First-principles data

When PdNO2F6 (Cmmm) (at a pressure of 1.5 GPa) is calculated with SCAN+rVV10, the V/N is 11.3 A^3/atom.
When NbTaGa2O8 (P2) is calculated with r2SCAN meta-GGA, the minimum optical phonon frequency ω_min at the Γ point (imaginary modes negative) is 127.5 cm^-1, the average high-frequency dielectric constant is 4.822 and the long-wavelength index of refraction (isotropic average) is 2.196.
When InPd2Sr (P6_3/mmc) (uniaxial [11-20] strain of -1%) is calculated with PET-OMat-S (machine-learned potential) (remark: without LO-TO splitting), the highest phonon wavenumber at q = 0 (without LO–TO splitting) is 176 cm^-1.
We ran rSCAN on ScLiTe2 (R-3m) (remark: doubtful: it includes the strain energy of another functional's geometry) and found that its formation enthalpy is -1.38 eV/atom.
We ran SOGGA on K5PS (P4/mmm) and found that its formation enthalpy is -0.50 eV/atom.
When Nb2ZrHfGe2 (I4mm) is calculated with PET-MAD-S 1.6 (machine-learned potential) (remark: without LO-TO splitting), the highest phonon wavenumber at q = 0 (without LO–TO splitting) is 261 cm^-1.
We ran SevenNet-0 (machine-learned potential) on ordered In0.8Al0.2Sb (I-4) and found that its formation enthalpy is -0.13 eV/atom.
We ran HSE12s+SOC on HfNb5 (C2/m) (uniaxial [100] strain of -0.5%) and found that its theoretical VBM–CBM gap is 0.00 eV.
When GaInAu2Te4 (I-42m) (keeping the Ag2InGaTe4 lattice) is calculated with HISS, the theoretical minimum direct energy gap is 0.186 eV.
We ran PET-OMat-S (machine-learned potential) on LiHSe (Cc) (uniaxial [001] strain of +0.8%) and found that its V/N is 18.7 A^3/atom.
When TaCuN2 (I4_1/amd) is calculated with r2SCAN+SOC, the theoretical VBM–CBM gap is 0.82 eV. Measurements on TaCuN2 (R-3m) find an optical gap of 1.5 eV (powder, diffuse reflectance).
When Ni2Y2Te (P-6m2) is calculated with r2SCAN meta-GGA, the ab-plane electron-phonon resistivity at room temperature is 63.27 μΩ·cm, the c-axis ρe-ph at room temperature is 425.8 μΩ·cm, the EPC constant λ is 0.552 and the mean free path of electrons at room temperature is 2.093 nm.
We ran DFT (PBEsol) on ordered Ta0.5Nb0.5Pd (P4/mmm) (remark: without LO-TO splitting) and found that its highest phonon wavenumber at q = 0 (without LO–TO splitting) is 226 cm^-1.
We ran HSE06 hybrid DFT on V3NbTi2N6 (R3) (remark: doubtful: it includes the strain energy of another functional's geometry) and found that its formation enthalpy is -1.22 eV/atom.
When SrV2O6 (C2/m) is calculated with HSE06 hybrid DFT, the theoretical minimum direct energy gap is 4.497 eV.
When TaHf3C (Pm-3m) is calculated with r2SCAN meta-GGA, the ρ_calc is 13.34 g/cm³, the mean nearest-neighbor separation is 2.432 Å, the lattice constant a is 4.493 Å and the ⟨dNN⟩ (C site, 6-fold coordination) is 2.246 Å.
When TiHfSi (I4/mmm) is calculated with r2SCAN meta-GGA, the room-temperature resistivity is 34.1 μΩ·cm.
When ordered Mg0.75Cd0.25O (C2/m) is calculated with HSE06+BSE, the index of refraction n at a wavelength of 589 nm accounting for electron-hole attraction is 1.952.
We ran r2SCAN-L on rock salt TaO and found that its D(E) averaged from about 0.2 eV below to about 0.2 eV above EF is 0.656 states/eV per atom and its mean carrier speed at the Fermi energy is 7.752 10⁵ m/s.
We ran HSE06 hybrid DFT on zircon-type ScVO4 (I41/amd) and found that its theoretical minimum direct energy gap is 4.174 eV. In experiments on it, the optical gap is 3.49 eV (77 K, lowest band of the luminescence excitation spectrum).
We ran AM05 on TiO (P-6m2) and found that its D(E) averaged from about 0.2 eV below to about 0.2 eV above EF is 0.035 states/eV per atom.
When Ni5Al (Cmmm) (-4.5% uniaxial strain along [001]) is calculated with PBEsol+DMFT, the maximum long-time d-shell magnetic moment in the paramagnetic phase is 0.205 Bohr magnetons, the highest instantaneous on-site magnetic moment of the d electrons is 1.026 Bohr magnetons and the quasiparticle mass renormalisation is 1.820.
When Hf4CN3 (Pmmm) is calculated with optB88-vdW, the formation enthalpy is -1.79 eV/atom.
When HfSe (I41md) is calculated with HSE06 hybrid DFT, the V/N is 19.2 A^3/atom.
When Ag3LiRu2Sc6 (I4mm) is calculated with PET-OMat-S (machine-learned potential), the formation enthalpy is -0.37 eV/atom.
When MnTiBa2O6 (Fm-3m) is calculated with r2SCAN meta-GGA (remark: not the ground state), the maximum site-projected spin moment is 2.615 Bohr magnetons.
We ran r2SCAN meta-GGA on tetragonal GaAgS2 and found that its lattice constant a is 5.750 Å, its ρ_calc is 4.668 g/cm³, its mean nearest-neighbor separation is 2.354 Å and its average bond length from Ag to its 4 closest atoms is 2.553 Å. When GaAgS2 (I-42d) is measured, a = 5.755 Å and the density is 4.7 g/cm³ (chalcopyrite, 298 K).
We ran MACE-MPA-0 (machine-learned potential) on YLa2Mg (P4mm) (+1.6% biaxial strain parallel to (001)) and found that its V/N is 32.9 A^3/atom.
When Al2GaInN4 (Amm2) (-1% biaxial strain parallel to (001)) is calculated with HSE06 hybrid DFT, the theoretical minimum direct energy gap is 2.909 eV.
We ran DFT (PBEsol) on Mg2ScTaO6 (R3) and found that its θD from the mean sound velocity is 592.2 K.
When AgTi (Pm-3m) is calculated with optB86b-vdW, the magnetization M is 0.49 Bohr magnetons per atom.
When Ga4Re3MnSi4 (I4mm) is calculated with GAM, the V/N is 13.0 A^3/atom.